Computed values

Formula; Space group; System; Functional; Remark; Result; lab value
Co1 Cu1 Sn4; P4/mmm; -; DFT (PBEsol); -; "density of states within about 0.2 eV of the Fermi level 0.450 states/eV per atom; Drude plasma energy (mean over directions) 4.971 eV; Drude plasma energy (in the basal plane) 4.788 eV; Drude plasma energy (along c) 5.318 eV; resistivity times mean free path, ρλ (mean over directions) 14.40 10⁻¹⁶ Ω m²; resistivity times mean free path, ρλ (in the basal plane) 15.80 10⁻¹⁶ Ω m²"; -
spinel MgAl2Se4; -; -; SCAN; doubtful: it includes the strain energy of another functional's geometry; energy of formation -1.10 eV/atom; -
Ag1 N1 Ni3; Pm-3m; under biaxial strain of +3% in the (001) plane; PET-OMat-S (machine-learned potential); -; lowest optical phonon at the zone centre (negative if imaginary) 123.0 cm⁻¹; -
Cu1 Sb1 Sr1; P-6m2; -; DFT (PBEsol); -; phonon-limited resistivity at 300 K 48.2 μΩ cm; -
Ta5 V2; R-3m; -; PET-OMAD-S (machine-learned potential); -; energy of formation 0.03 eV/atom; -
RbLiZnO2; I-4m2; -; r2SCAN meta-GGA; -; static permittivity 12.1; -
Hf3 Pt2 S1 Se9; P3m1; -; r2SCAN+rVV10; -; energy of formation -1.13 eV/atom; -
HgAlSbTe; R3m; -; DFT (PBEsol); without LO-TO splitting; top optical phonon 302 cm-1; -
zircon-type LuPO4; I41/amd; +1.5% uniaxial strain along [001]; optB88-vdW; -; theoretical smallest direct gap 6.045 eV; unstrained LuPO4 (I41/amd): optical gap = 8.6 eV (host exciton creation energy)
Ge1 Mo2; I4/mmm; -; DFT (PBEsol); -; "density of states within about 0.2 eV of the Fermi level 0.642 states/eV per atom; mean Fermi velocity 4.512 10⁵ m/s; Drude plasma energy (mean over directions) 5.353 eV; Drude plasma energy (in the basal plane) 5.322 eV; Drude plasma energy (along c) 5.415 eV; resistivity times mean free path, ρλ (mean over directions) 9.467 10⁻¹⁶ Ω m²"; -
Ti2CuGe; P4/mmm; -; HSE06 hybrid DFT; -; volume 14.8 Å³/atom; -
V2Sn; I4/mmm; +2% biaxial strain in the (100) plane; r2SCAN+SOC; -; "density of states within about 0.2 eV of the Fermi level 0.612 states/eV per atom; mean Fermi velocity 3.445 10⁵ m/s; energy relative to the unstrained cell 8.855 meV/atom; mean in-plane stress, positive in tension 4.571 GPa"; -